Computed values

- CrB-type ScGa: r2SCAN volume 19.9 Å³ per atom [expt.: volume 19.98 Å³/atom (diffraction)]
- tetragonal Sr2Cu6P5 [I4/mmm, No. 139], (116) surface plane: PBEsol γ_surf 0.87 J m⁻²
- triclinic Ba2Cu2NbF12 [P-1, No. 2]: r²SCAN+U formation energy from the elements -3.15 eV/atom
- KCu4S3 [P4/mmm]: r2SCAN total magnetic moment per atom 0.00 Bohr magnetons per atom
- hexagonal ScZnAl [P6_3/mmc, No. 194]: r2SCAN (remark: the magnetic order is undecided) total magnetic moment per atom 0.07 Bohr magnetons per atom
- rhombohedral Ca3MoO6 [R-3, No. 148], (21-34) surface plane: r2SCAN γ_surf 0.95 J m⁻²
- L10 CuAu, (100) surface plane: r2SCAN E_vac − EF 4.67 eV
- monoclinic vanadium dioxide (VO2) [C2, No. 5]: HSE06 volume 11.4 Å³ per atom [expt.: VO2 (P21/c): volume 9.79 Å³/atom (diffraction)]